Computed values

HfN (P63/mmc) was studied in r2SCAN meta-GGA, where its volume equals 11.8 Å³/atom. In experiments on HfN (Fm-3m), the volume is 11.53 Å³/atom (diffraction).
Ba2 O6 Sn1 Te1 (Fm-3m) was studied in r²SCAN+rVV10, where its volume equals 14.9 Å³/atom.
As1 Ba3 N1 (Pnma) was studied in r2SCAN meta-GGA, where its volume equals 31.5 Å³/atom.
F6 Ni1 Zn1 (P312) was studied in r²SCAN+U, where its volume equals 10.7 Å³/atom.
Pt2CuZn (P4/mmm) was studied in DFT (PBEsol), where its volume equals 13.6 Å³/atom.
Within r2SCAN meta-GGA, Th2Pb (P63/mmc) is found to have a volume of 31.0 Å³/atom.
antifluorite rubidium sulfide (Fm-3m) was studied in r2SCAN meta-GGA, where its volume equals 39.1 Å³/atom. In the lab, it shows a volume of 37.31 Å³/atom (diffraction).
Within r2SCAN meta-GGA, O2 Pd1 Rb2 (Immm) is found to have a volume of 17.9 Å³/atom.
Within r2SCAN meta-GGA, Sr3Nb6Si4O26 (Pmn21) is found to have a volume of 13.6 Å³/atom.
Li12 O14 P4 S2 (Cm) was studied in r²SCAN+rVV10, where its volume equals 10.6 Å³/atom.
RbInBr2 (Amm2) was studied in r²SCAN+rVV10, where its volume equals 34.7 Å³/atom.
B1 Pt1 Sr1 (P-6m2) was studied in DFT (PBEsol), where its volume equals 18.6 Å³/atom.
Ag2CdSnS4 (Pmn21) was studied in r²SCAN+rVV10, where its volume equals 24.2 Å³/atom.
Within r²SCAN+rVV10, K2 Ni1 Pt2 Te4 (Fmmm) is found to have a volume of 29.2 Å³/atom.
Within HSE06 hybrid DFT, Bi3 Cs1 I2 O4 (Amm2) is found to have a volume of 25.8 Å³/atom.
niobium oxyphosphate (NbPO5) (P-1) (non-spin-polarized) was studied in r2SCAN meta-GGA, where its volume equals 14.5 Å³/atom. Experimentally, NbPO5 (P4/n) has a volume of 11.97 Å³/atom (298 K, diffraction).